Computed values

Within PET-OMat-S (machine-learned potential), tetragonal MnNbPt$_2$ (P4/mmm, tetragonal) (remark: without LO-TO splitting) is found to have a top zone-centre optical mode of 197 cm^-1.
RuCo2Al3 (P4/mmm) was studied in PBEsol, where its ρ$_{ab}$ (phonon-limited, 300 K) equals 6.999 μΩ cm, its phonon-limited electrical resistivity ρ$_c$ at 300 K equals 6.731 μΩ cm, its total EPC strength λ equals 0.147 and its conduction-electron mean free path at 300 K equals 30.51 nm.
RbKMg2As2 (P4mm) was studied in MS2 (remark: doubtful: it includes the strain energy of another functional's geometry), where its formation energy from the elements equals -0.72 eV/atom.
tetragonal Fr$_2$KAsH$_2$F$_4$ (I4/mmm, tetragonal) was studied in DD-r2SCANH+SOC, where its calculated VBM–CBM gap equals 4.33 eV.
Within r2SCAN, tetragonal YInOSe$_2$ (P4/nmm, tetragonal) (remark: doubtful) is found to have a hole effective mass (harmonic mean over directions) of 0.566 m₀.
Experimentally, unstrained PbO (red, PH4I type (B10), P4/nmm) has a = 3.96, c = 5 Å. Experimentally, unstrained PbO (red, tetragonal (litharge), P4/nmm) has a density of 9.35 g/cm³ (303 K, X-ray). Within r2SCAN+rVV10, α-PbO (P4/nmm) (+0.8% uniaxial strain along [100]) is found to have a cell length c of 5.011 Å, a mass per unit volume of 9.346 g/cm^3, a mean nearest-neighbour distance of 2.310 Å, a minimum first-shell distance around O of 2.310 Å, a longest O–X distance (X = first-shell neighbor) of 2.320 Å and a mean transverse normal strain of -0.406 %.
Experiment gives unstrained Sr2InTaO6 (P21/c) a band gap of 3.84 eV (powder, diffuse reflectance). cubic Sr$_2$InTaO$_6$ (Fm$\bar{3}$m, cubic) (on the lattice of Sr2FeTaO6) was studied in evGW0@r2SCAN, where its calculated minimum vertical band gap equals 6.969 eV.
In the lab, unstrained SiC (P63mc) shows a volume of 10.34 Å³/atom (diffraction). wurtzite SiC (+1% uniaxial strain along [11-20]) was studied in PBEsol+D3, where its volume equals 10.4 Å3/atom.
monoclinic V$_2$Au (C2/m, monoclinic) (-0.8% uniaxial strain along [001]) was studied in PBEsol, where its volume equals 14.3 Å3/atom.
Within PBE0+SOC, rhombohedral Hg$_4$Cd$_3$Se$_2$Te$_5$ (R3m, rhombohedral) is found to have a volume of 33.3 Å3/atom.
tetragonal ordered Sc$_{0.5}$In$_{0.5}$N (P4mm, tetragonal) was studied in PET-OMat-S (machine-learned potential), where its compression modulus equals 177 GPa.
rhombohedral In$_3$Al$_2$As$_3$Sb$_2$ (R3m, rhombohedral) (+3% biaxial strain in the (10-10) plane, other dimensions held) was studied in HSE06, where its calculated VBM–CBM gap equals 0.00 eV.
cubic K$_3$TeO$_4$Cl (P$\bar{4}$3m, cubic) was studied in MACE-MPA-0 (machine-learned potential), where its Hill shear modulus equals 11.00 GPa, its isotropic Young's modulus in the Voigt–Reuss–Hill (VRH) scheme equals 28.72 GPa, its C$_{11}$ equals 42.37 GPa, its C$_{12}$ equals 15.62 GPa, its C$_{44}$ equals 9.66 GPa and its ν (Hill average) equals 0.305.
tetragonal Mo$_4$N$_3$ (I4/mmm, tetragonal) (on the lattice of Nb4N3) was studied in r2SCAN, where its calculated VBM–CBM gap equals 0.00 eV.
orthorhombic EuMg$_2$Au (Cmcm, orthorhombic) was studied in PBEsol, where its formation energy from the elements equals -0.51 eV/atom.
SnCSi6 (Cm) was studied in r2SCAN, where its average distance from Sn to its 4 nearest neighbors equals 2.505 Å and its average distance from C to its 4 nearest neighbors equals 2.043 Å.